TaW₃S₆Te₂ (space group P3m1) by PBE+D3(BJ) => volume 19.0 Å³/atom
indium monotelluride (space group Pm3̄m) by PW91 => volume 29.1 Å³/atom; vs experimental value: InTe (Fm-3m): volume 29.22 Å³/atom (diffraction)
Ca2WMoO8 (space group C2), +0.5% biaxial strain in the (010) plane by DFT (PBE) => volume 14.3 Å³/atom
lithium hafnium nitride Li₂HfN₂ (space group P3̄m1) by MACE-MPA-0 (machine-learned potential) => volume 10.0 Å³/atom
cadmium zinc oxide CdZn₂O₃ (space group Cm), under biaxial strain of +1.2% in the (001) plane by PET-OMat-S (machine-learned potential) => volume 14.0 Å³/atom
cobalt platinum nickel silicide CoPt₂NiSi₄ (space group Pm) by DFT (PBEsol) => volume 13.3 Å³/atom
FeCoPtNi (space group Pmmm) by PET-OMat-S (machine-learned potential) => volume 12.4 Å³/atom
Ni2Cu3 (space group R-3m), +1% uniaxial strain along [0001] by DFT (PBEsol) => volume 10.9 Å³/atom
copper manganese gallium selenide Cu₂MnGaSe₄ (space group I4̄), under biaxial strain of -1.6% in the (001) plane by PET-OMat-S (machine-learned potential) => volume 22.2 Å³/atom
Sc-Cr compound ScCr₂ (space group P6₃/mmc) by PET-OMat-S (machine-learned potential) => volume 14.9 Å³/atom
scandium indium aluminum nitride Sc₃InAl₂N₆ (space group P4mm), under biaxial strain of +0.8% in the (001) plane by DFT (PBE) => volume 11.0 Å³/atom
Ni₂GeSi (space group Pmc2₁), under biaxial strain of +2.4% in the (001) plane by DFT (PBEsol) => volume 12.8 Å³/atom
monoclinic silver antimony sulfide (space group C2/c), [001] axis strained uniaxially by -1.5% by r2SCAN meta-GGA => volume 24.1 Å³/atom; vs experimental value: unstrained AgSbS2 (C2/c): volume 23.17 Å³/atom (diffraction)
praseodymium iron rhodium boride Pr₃Fe₄RhB₂ (space group P4/mbm) by DFT (PBE) => volume 16.9 Å³/atom
cubic perovskite barium titanate by TPSS => volume 13.0 Å³/atom; vs experimental value: volume 12.86 Å³/atom (diffraction)
In4P2AsSb (space group P-4m2), at 4 GPa by PBE+D4 => volume 27.0 Å³/atom